DFT results

PBEsol gives Ba$_2$ScTaO$_6$ (P4/mmm) (under uniaxial strain of -0.5% in the [001] direction) a volume per atom of 13.8 Å³ per atom.

PBEsol+D3(BJ) predicts that AuZn$_2$Ag (P4/mmm) has a volume per atom of 14.7 Å³ per atom. As measured, AuZn2Ag (Fm-3m) has a volume of 15.60 Å³/atom (diffraction).

r2SCAN gives CaBi$_2$TiO$_6$ (R3) (P = 4 GPa) a volume per atom of 13.5 Å³ per atom.

WC gives AgAu$_2$PSe$_4$ (I$\bar{4}$2m) a volume per atom of 24.3 Å³ per atom.

GFN1-xTB (tight binding) gives 14H-carborundum a volume per atom of 11.3 Å³ per atom. In the lab, it shows a volume of 10.35 Å³/atom (diffraction).

MACE-MPA-0 (machine-learned potential) gives CoCuSb$_3$ (P6$_3$mc) a volume per atom of 20.6 Å³ per atom.

MACE-MPA-0 (machine-learned potential) predicts that ZrMn2Cd3 (P4/mmm) (remark: doubtful: it relaxed to a cell whose proportions differ from the given one's by over 8%) has a volume per atom of 19.2 Å³ per atom.

r2SCAN gives Au3Cd4 (Immm) a volume per atom of 19.3 Å³ per atom.

rev-vdW-DF2 predicts that orthorhombic tin(II) selenide (Pnma) (under uniaxial strain of +0.75% in the [001] direction) has a volume per atom of 27.4 Å³ per atom. In experiments on unstrained SnSe (Fm-3m), the volume is 27.27 Å³/atom (diffraction).

SevenNet-l3i5+D3(BJ) (machine-learned potential) predicts that Ga$_5$Al$_3$Se$_5$S$_3$ (P3m1) (under uniaxial strain of -0.75% in the [1$\bar{1}$00] direction) has a volume per atom of 23.4 Å³ per atom.

LDA gives B1 yttrium monoselenide (under uniaxial strain of -1.6% in the [001] direction) a volume per atom of 22.2 Å³ per atom. Experimentally, unstrained YSe (Fm-3m) has a volume of 23.19 Å³/atom (diffraction).

PET-MAD-S 1.6 (machine-learned potential) gives Zr$_2$Pt$_3$ (I4/mmm) a volume per atom of 18.1 Å³ per atom.